Simulation summary

tetragonal PbSn4Se5 [I4/m, No. 87] by PET-OMat-S (machine-learned potential) => volume 28.3 Å³/atom
rock-salt NaF, +1.6% biaxial strain in the (001) plane by PBEsol (remark: without LO-TO splitting) => highest zone-center phonon 262 cm-1 [measured: unstrained NaF (Fm-3m): highest zone-centre phonon = 250.5 cm⁻¹]
monoclinic tetrathiafulvalene (C6H4S4), at 0.5 GPa by r²SCAN+rVV10 => hole mass (harmonic mean over directions) 1.901 m_e
hexagonal Ag12Al5Sn [P-62m, No. 189] by HSE06 => density of states within about 0.4 eV of the Fermi level 0.265 states/eV per atom
tetragonal LaYTi2O6 [P4/mmm, No. 123], on the lattice of LaYSc2O6 by r2SCAN => calculated band gap 0.00 eV
tetragonal Ag2CuIn2 [I4mm, No. 107] by r²SCAN+rVV10 => density of states within about 0.2 eV of the Fermi level 0.267 states/eV per atom
BaVMnP2 [I-4m2] by r2SCAN (remark: doubtful) => density of states within about 0.2 eV of the Fermi level 0.379 states/eV per atom, spin polarisation near the Fermi level -42.60 %, largest spin moment on one atom 3.110 μB
ZrAu3 [Pmmn], +1.5% biaxial strain in the (010) plane by EAM (force field) (remark: doubtful: it relaxed to a cell whose proportions differ from the given one's by over 8%) => volume 19.4 Å³/atom